Calculated properties

Crystal	Symmetry	System	Method	Remark	Result	measured
Rh3CoRu3Ti	Pmm2, no. 25	-	PET-OMat-S (machine-learned potential)	-	transverse speed of sound in a polycrystal 3.183 km/s; elastic Debye temperature 441.9 K	-
AgBiF4	I41md, no. 109	(100) slab, 11.5 Å thick layer	DFT (LDA)	-	ionization energy 5.9 eV	-
HfTi2SiO8	Cmm2, no. 35	Bi_Ti defect (site 2 of 2), 1 in every 4 substituted	r²SCAN+rVV10	-	substitution energy 8.1 eV	-
SrTaNO2	I4cm	C substituting for N, 1 in 8	DFT (LDA)	-	theoretical widest gap near the Fermi level 0.700 eV; theoretical gap between filled and empty levels 0.000 eV	undoped SrTaNO2 (I4/mcm): optical gap 2.1 eV (powder, diffuse reflectance onset)
La2Fe2Al2C	C2/m	(010) surface, 4.2 Å film	DFT (PBEsol)	-	density of states within about 0.2 eV of the Fermi level 0.725 states/eV per atom	-
SrCaAuAl	Amm2, no. 38	(110) slab, 10.9 Å thick layer	DFT (r2SCAN)	-	density of states within about 0.2 eV of the Fermi level 0.745 states/eV per atom	-
Co3Pd2	P-6m2, no. 187	-	PBEsol+DMFT	-	largest lasting moment of a d shell in the paramagnet 1.799 μB; largest instantaneous moment of a d shell 1.983 μB	-
Fe3CoN4	P-43m	-	PBEsol+DMFT	-	largest lasting moment of a d shell in the paramagnet 0.254 μB; largest instantaneous moment of a d shell 1.835 μB; mass enhancement of the quasiparticles 1.409	-
ilmenite-type LiNbO3	R-3	Ta substituting for Nb, 1 in 8	HSEsol	-	theoretical widest gap near the Fermi level 5.618 eV; theoretical gap between filled and empty levels 5.618 eV	undoped LiNbO3 (R3c): optical gap 3.7 eV (single crystal)
SrRu2O6	P-31m, no. 162	-	PET-OMat-S (machine-learned potential)	-	volume 14 Å³/atom	-
PuO2	Fm-3m	Cl substituting for O, 1 in 16	SevenNet-l3i5 (machine-learned potential)	-	substitution energy 3.5 eV	-
KNaHg2Br6	R-3	(11-20) surface, 3.6 Å film	DFT (LDA)	-	ionization energy 6.4 eV	-
stannite Cu2HgGeS4	I-42m	Fe substituting for Ge, 1 in 4	DFT (r2SCAN)	-	lattice constant a 5.490 Å; lattice constant c 10.53 Å; mean distance from the doped site to its 4 nearest neighbours 2.252 Å; change in volume per atom -0.319 %	-
Ta5Mo4Pt	P4/mmm	(101) surface, 12.6 Å film	hybrid DFT (HSE06)	doubtful: the cells may differ in a second way, such as a distortion that only some of them made, so their differences needn't come from the stated change	density of states within about 0.2 eV of the Fermi level 0.499 states/eV per atom	-
In3Al2N4As	R3m, no. 160	(11-20) slab, 5.3 Å thick layer	PET-MAD-S 1.6 (machine-learned potential)	-	surface energy 1.1 J/m2	-
LaRuPd2Al4	R-3m, no. 166	N_i^{×} defect, simulation box of 32 atoms	DFT (PBEsol)	-	density of states within about 0.4 eV of the Fermi level 0.385 states/eV per atom	-
Ta5V2C7	R-3m, no. 166	N_C defect (site 3 of 4), with 14.3% nitrogen	PBEsol+DMFT	-	largest lasting moment of a d shell in the paramagnet 0.441 μB; largest instantaneous moment of a d shell 1.854 μB	-
Fe3Ir	R-3m, no. 166	(0001) slab, 4.3 Å thick layer	DFT (PBEsol)	-	density of states within about 0.2 eV of the Fermi level 1.138 states/eV per atom; spin polarisation near the Fermi level -16.59 %; largest spin moment on one atom 2.937 μB	-
SrCa2As2P	Amm2, no. 38	-	DFT (PBEsol)	-	formation energy -1.1 eV/atom	-
Ru2PtCuAl2	P4/mmm, no. 123	Pd_Pt defect, 1 in every 4 substituted	MS-PBEl	-	substitution energy 0.2 eV	-
CdZn2S2Te	P3m1, no. 156	V_Cd^{×} defect, 24-site supercell, all Δμ = 0 relative to the elemental phases	DFT (PBEsol)	doubtful	formation energy 2.7 eV	-
BaPdP	P63/mmc, no. 194	-	r²SCAN+SOC	-	volume 24 Å³/atom	-
Ra2LaMoO6	I4/mmm, no. 139	F_O defect, 1 in every 18 substituted	DFT (r2SCAN)	-	lattice constant a 6.170 Å; lattice constant c 8.695 Å; mean distance from the doped site to its nearest neighbour 2.162 Å; change in volume per atom 0.771 %	-
ZrTi4Ir	C2/m	(100) surface, 4.0 Å film	HSE03	doubtful: it includes the strain energy of another functional's geometry	surface energy 2.4 J/m2	-
L12 Fe3Pt	Pm-3m	(311) surface, 5.5 Å film	hybrid DFT (HSE06)	-	theoretical band gap 0.0 eV	-
Cu3SbSe4	I-42m	-	DFT (PBEsol)	-	formation energy -0.2 eV/atom	formation enthalpy -178 kJ/mol (at 298 K, by electromotive force measurements)
indium(I) selenide	Cmcm, no. 63	(001) slab, 9.0 Å thick layer	DFT (PBEsol)	-	density of states within about 0.2 eV of the Fermi level 0.381 states/eV per atom	-
TaMoSe4	Pmma, no. 51	-	HSE06+D3(BJ)	-	density of states within about 0.4 eV of the Fermi level 0.383 states/eV per atom	-
SrPdZnGa	R3m, no. 160	V_Pd^{×} defect, 32-site supercell, all Δμ = 0 relative to the elemental phases	MACE-MPA-0 (machine-learned potential)	-	formation energy 1.6 eV	-
Sr2As	I4/mmm, no. 139	(100) slab, 11.9 Å thick layer	r²SCAN+D4	-	work function 2.5 eV	-
Mg5Zn	R32, no. 155	V_Mg^{×} defect (next to 10 Mg and 2 Zn), in the zinc-rich limit, using a cell of 48 atoms	DFT (r2SCAN)	-	formation energy 0.9 eV	-
Ag2Al2SeS3	C2	-	DFT (PBEsol)	-	transverse speed of sound in a polycrystal 2.137 km/s; elastic Debye temperature 258.0 K; hole mass (harmonic mean over directions) 0.555 m_e	-